We ran r2SCAN on rhombohedral BiFeO3 (+3.6% shear strain between [1-100] and [11-20]) and found that its conduction-band effective mass is 3.78 mₑ.
When AlGaHf6 in P-6m2, no. 187 is calculated with LAK, the electronic DOS in a window of about ±0.2 eV centered on the Fermi energy is 0.671 states/eV per atom.
We ran LDA on AuInSn in R3m, no. 160 (remark: doubtful) and found that its ⟨vF⟩ is 10.38 10⁵ m/s.
We ran PBEsol on Cd2SnZn2Te5 in Cm (Cm order with 53% unlike pairs) (remark: doubtful: the cells may differ in a second way, such as a distortion that only some of them made, so their differences needn't come from the stated change) and found that its total energy with respect to the Imm2-ordered phase is -4.983 meV per atom.
We ran PET-OMAD-S+D3(BJ) (machine-learned potential) on Cd2Se4SnZn in P1, no. 1 (remark: without LO-TO splitting) and found that its highest Γ-point phonon frequency is 237 1/cm.
We ran LDA on Au3InSn2 in P4mm, no. 99 and found that its electronic DOS in a window of about ±0.2 eV centered on the Fermi energy is 0.468 states/eV per atom.
When LiLuRhSb in F-43m, no. 216 (on the lattice of LiScRhSb) is calculated with PBEsol, the elastic stiffness constant C44 is 94.65 GPa, the Poisson's ratio (Hill) is 0.289, the isotropic aggregate VP is 4.799 km/s, the isotropic aggregate VS is 2.614 km/s and the elastic Debye temperature θD is 343.9 K.
When Ni3PtS6 in R-3, no. 148 (R-3 order with 50% unlike pairs) is calculated with PBEsol, the ΔEf is -0.4 eV atom⁻¹.
We ran N12 on BIn4NP4 in R3m, no. 160 (-1.2% uniaxial strain along [0001]) and found that its elastic strain energy is 1.560 meV per atom and its stress along the uniaxial loading direction (positive for tension) is -2.003 GPa.
When Mg2ZrTiIr2Zn2 in P-4m2 is calculated with SevenNet-0 (machine-learned potential), the average volume per atom is 16 Å³ per atom.
We ran WC on AlInIr2Mg2Ti2 in P-4m2, no. 115 (+0.5% biaxial strain in the (001) plane) and found that its hole effective mass (harmonic mean over directions) is 0.683 mₑ.
When C14H16N2O6 in P-1 is calculated with HSE06+D3(BJ), the average volume per atom is 9 Å³ per atom. In experiments on it, the volume is 9.51 Å³/atom (298 K, diffraction).
We ran PBEsol+DMFT on Fe4NiGa2 in R-3m (+0.75% biaxial strain in the (0001) plane) and found that its largest screened d-shell local moment in the paramagnetic phase is 2.003 Bohr magnetons and its largest unscreened (instantaneous) d-shell local moment is 2.435 Bohr magnetons.
We ran r2SCAN on Pt3V2 in Immm, no. 71 (-3% biaxial strain in the (100) plane) and found that its average volume per atom is 14 Å³ per atom.
When C7Si9 in R3m, no. 160 (at 1 GPa) is calculated with rev-vdW-DF2 (remark: doubtful), the electronic DOS in a window of about ±0.4 eV centered on the Fermi energy is 0.227 states/eV per atom.
We ran r2SCAN-L on CS2 in P63/mmc (at 1.5 GPa) (remark: doubtful: it includes the strain energy of another functional's geometry) and found that its relative enthalpy ΔH vs. the P42/mnm polymorph is 1451 meV per atom.
When BPd2 in Pnnm, no. 58 (+0.75% biaxial strain in the (001) plane) is calculated with SevenNet-l3i5 (machine-learned potential), the average volume per atom is 13 Å³ per atom. In experiments on unstrained BPd2 (Pnnm), the volume is 12.47 Å³/atom (diffraction).
We ran r2SCAN+D3(BJ) on Ca2Ge3InIr4 in P-4m2, no. 115 (-3.6% uniaxial strain along [001], other dimensions held) and found that its elastic strain energy is 16.42 meV per atom and its stress along the uniaxial loading direction (positive for tension) is -8.396 GPa.
We ran r2SCANh on BeCd5S3Te3 in Cm, no. 8 and found that its computed lowest direct band-gap energy E_dir is 1.743 eV.
We ran DD-RSH-CAM on As2O7Si in P63/m, no. 176 and found that its computed E_gap is 7.7 eV.
When Al3Rh4Sc in R-3m, no. 166 (on the lattice of ScRh4Ga3) is calculated with r2SCAN, the electronic DOS in a window of about ±0.2 eV centered on the Fermi energy is 0.249 states/eV per atom, the arithmetic mean of the Voigt and Reuss shear moduli is 96.33 GPa, the Young's modulus (Voigt–Reuss–Hill average) is 246.3 GPa, the elastic stiffness constant C11 is 311.6 GPa, the elastic stiffness constant C12 is 119.0 GPa and the elastic stiffness constant C13 is 121.0 GPa.
We ran LDA on SSe2TeZn4 in Pmm2, no. 25 (at 4 GPa) and found that its average volume per atom is 21 Å³ per atom.
When Ag2BeS4Sn in I-42m, no. 121 is calculated with LDA (remark: doubtful: the gap is so narrow that the bands may be inverted), the conduction-band effective mass is 0.09 mₑ.
We ran r2SCAN on Mn3N in P6322, no. 182 (-0.8% biaxial strain in the (10-10) plane) and found that its largest atomic spin magnetic moment is 3.164 Bohr magnetons, its elastic strain energy is 1.427 meV per atom and its direction-averaged in-plane stress σip (positive for tension) is -2.452 GPa.
When CO2 in Pa-3 (at 3 GPa) is calculated with G0W0+BSE, the binding energy Eb of the lowest-energy direct exciton is 4.232 eV and the n_BSE(589 nm) is 1.501. In the lab, CO2 (solid, Pa-3) at ambient pressure shows a refractive index of 1.41 (at 589 nm).
We ran rVV10 on C3H5N9 in P-1, no. 2 (at 1.5 GPa) (remark: doubtful) and found that its hole effective mass (harmonic mean over directions) is 4.873 mₑ.
When Au2Sc3Zn4 in C2/m, no. 12 is calculated with PBEsol+D3(BJ)-ATM, the average volume per atom is 17 Å³ per atom.
We ran r2SCAN on AgAuCd4Zr2 in Amm2, no. 38 (on the lattice of Zr2AgAuZn4) and found that its electronic DOS in a window of about ±0.2 eV centered on the Fermi energy is 0.439 states/eV per atom.
When Cl6K2Ta in Fm-3m, no. 225 (+1% biaxial strain in the (110) plane) is calculated with r2SCAN, the average volume per atom is 27 Å³ per atom. Experimentally, unstrained Cl6K2Ta (Fm-3m) has a volume of 27.72 Å³/atom (293 K, diffraction).
When CoMnV6 in Cmmm, no. 65 (+0.75% biaxial strain in the (010) plane) is calculated with HSE06, the electronic DOS in a window of about ±0.4 eV centered on the Fermi energy is 0.655 states/eV per atom, the elastic strain energy is 2.086 meV per atom and the direction-averaged in-plane stress σip (positive for tension) is 3.599 GPa.
When KPF6 in R-3 (+1.8% shear strain between [0001] and [11-20]) is calculated with GLLB-SC, the conduction-band effective mass is 0.77 mₑ.
When F6MnPbZn in P312, no. 149 is calculated with MACE-MPA-0 (machine-learned potential), the arithmetic mean of the Voigt and Reuss shear moduli is 25.69 GPa, the Young's modulus (Voigt–Reuss–Hill average) is 68.23 GPa, the elastic stiffness constant C11 is 105.6 GPa, the elastic stiffness constant C12 is 56.05 GPa, the elastic stiffness constant C13 is 51.25 GPa and the elastic stiffness constant C33 is 76.78 GPa.